Simulation summary

When In3As2Sb (P3m1) is calculated with r2SCAN, the lattice parameter a is 4.426 Å, the cell parameter along the c axis is 10.86 Å, the density is 5.552 g/cm^3 and the avg. NN distance r_NN is 2.675 Å.
We ran CHGNet 0.3.0 (machine-learned potential) on CoCuAl3 (P3m1) (+1% equibiaxial strain in (11-20)) and found that its E_strain is 1.006 meV per atom and its average of the two in-plane principal stresses (tension taken as positive) is 1.127 GPa.
We ran SevenNet-l3i5 (machine-learned potential) on Co2PBr (R3m) and found that its wavenumber of the lowest-lying optical phonon at the Brillouin zone centre (negative if imaginary) is 77.34 1/cm.
We ran PET-MAD-S 1.6 (machine-learned potential) on Zr3CN (R-3) and found that its average volume per atom is 14.9 Å3/atom.
We ran HSE06@PBE on ordered Ge2.5Si0.5N4 (F-43m) (-2% equibiaxial strain in (001)) and found that its theoretical min. direct gap is 2.917 eV.
We ran PBE on MnPd (Pm-3m) (fixed MnHg cell) and found that its avg. NN distance r_NN is 2.866 Å and its mean distance between the palladium site and the 8 closest atoms is 2.866 Å.
When a 2D sheet of ordered Hf0.5Zr0.5Se2 (uniaxially strained in-plane by +2.4%, normal to a shortest lattice vector) is calculated with HSEsol, the conduction band minimum below the vacuum level is 4.99 eV.
We ran PBE on Ni3Sn2Bi2 (Cm) (uniaxial strain ε = +1% along [100]) and found that its average volume per atom is 20.0 Å3/atom.
When orthorhombic BaI2 is calculated with PBE, the wavenumber of the lowest-lying optical phonon at the Brillouin zone centre (negative if imaginary) is 17.11 1/cm and the average electronic part of the relative permittivity is 4.213.
We ran PBE on Mo2CoS4 (C2/m) (-0.75% equibiaxial strain in (010)) and found that its distance from Mo to its farthest first-shell neighbor is 2.961 Å and its strain perpendicular to the (010) plane is 0.487 %.
When a 2D sheet of VSnSe4 is calculated with PBEsol, the electron work function is 5.41 eV.
We ran SevenNet-l3i5 (machine-learned potential) on PbFe2HfO6 (R3) and found that its average volume per atom is 12.5 Å3/atom.
We ran SevenNet-0 (machine-learned potential) on NaHSn2O5 (Cm) and found that its compression modulus is 53 GPa.
We ran GW (G0W0 from PBE) on ordered In0.5Al0.5N (P3m1) and found that its theoretical min. direct gap is 1.733 eV. In the lab, In0.5Al0.5N (alloy, wurtzite, P63mc) shows an optical gap of 2.56 eV (film, sputtered on sapphire, degenerate n-type 10^20-10^21 cm-3, Burstein-Moss shifted).
When Sc4O3S3 (P2/m) is calculated with r²SCAN+D3(BJ), the formation energy per atom is -2.75 eV per atom.
When TiB (Pnma) is calculated with PBEsol, the D(E) averaged from about 0.2 eV below to about 0.2 eV above E_F is 0.495 states/eV per atom.
When La2CrO4 (I4/mmm) is calculated with PBE, the lattice parameter a is 3.900 Å, the cell parameter along the c axis is 12.42 Å, the density is 6.923 g/cm^3 and the avg. NN distance r_NN is 2.106 Å.
We ran LDA on zincblende SiC (remark: doubtful: it includes the strain energy of another functional's geometry) and found that its E − E(P63mc, form 1) is 0.89 meV per atom.
When Cr2AlB2 MAB phase is calculated with PBEsol, the density is 5.464 g/cm^3, the avg. NN distance r_NN is 2.012 Å, the lattice parameter a is 2.905 Å, the unit cell dimension b is 10.99 Å, the cell parameter along the c axis is 2.906 Å and the mean distance between the chromium site and the 6 closest atoms is 2.155 Å. Measurements on it find a = 2.939, b = 11.06, c = 2.971 Å (powder X-ray diffraction, on the paper's own axes).
When fluorite CdF2 (Fm-3m) is calculated with PBE, the average volume per atom is 13.8 Å3/atom. Experiment gives it a volume of 13.03 Å³/atom (diffraction).
We ran PBE on Nb3CrP3 (Cmcm) and found that its largest local magnetic moment (spin contribution) is 2.290 μB.
When LiBiO3 (R-3c) is calculated with SevenNet-0+D3(BJ) (machine-learned potential) (remark: without LO-TO splitting), the highest-frequency Γ mode without LO–TO splitting is 600 1/cm.
We ran PBEsol on LaVO3 (Pnma) and found that its D(E) averaged from about 0.4 eV below to about 0.4 eV above E_F is 0.491 states/eV per atom, its spin polarization around the Fermi energy is 95.93 % and its largest local magnetic moment (spin contribution) is 1.714 μB. In the lab, LaVO3 (Pnma) shows an ordered moment of 1.3 μB (distorted perovskite, for V, neutron scattering).
When TiBiFe2O6 (R3) is calculated with HSE06 (remark: not the ground state), the largest local magnetic moment (spin contribution) is 3.966 μB.
We ran r2SCAN on TiAlAs (Fdd2) (+2.4% equibiaxial strain in (001)) and found that its average volume per atom is 16.4 Å3/atom.
We ran PBEsol on Ba2SrTi3O9 (Amm2) (-0.8% biaxial strain in the (001) plane) and found that its average volume per atom is 12.2 Å3/atom.
When Pb2GaTaN4 (P4mm) (external pressure of 9 GPa) is calculated with PBE, the theoretical min. direct gap is 0.752 eV.
We ran SevenNet-l3i5 (machine-learned potential) on Lu4AlNbO10 (Cc) (-2.4% equibiaxial strain in (100)) and found that its average volume per atom is 13.8 Å3/atom.
We ran r2SCAN on rhombohedral KNbO3 (R3m) (uniaxial strain ε = -0.5% along [11-20]) (remark: doubtful) and found that its hole eff. mass (directional harmonic avg.) is 1.585 mₑ.
We ran r2SCAN on Li2NbOsO6 (R3) (-0.8% equibiaxial strain in (0001)) and found that its largest local magnetic moment (spin contribution) is 2.080 μB.
We ran MACE-MPA-0 (machine-learned potential) on GaP (P63/mmc) and found that its modulus of rigidity (Hill average) is 29.50 GPa, its modulus of elasticity (Hill average) is 80.01 GPa, its relative energy vs. the sphalerite-type polymorph is 406.4 meV per atom, its Voigt-Reuss-Hill Poisson ratio ν_VRH is 0.356, its polycrystalline longitudinal sound velocity is 5.192 km/s and its v_t (polycrystal) is 2.454 km/s. Experiment gives GaP (F-43m) a shear modulus of 56.5 GPa, a Young's modulus of 142 GPa, a Poisson's ratio of 0.31 (single crystal), a longitudinal speed of sound of 6.32 km/s (298 K) and a transverse speed of sound of 3.75 km/s.
When ZnS (P3m1) (uniaxial strain ε = +2.4% along [1-100]) is calculated with r2SCAN, the average lateral strain is -0.679 %.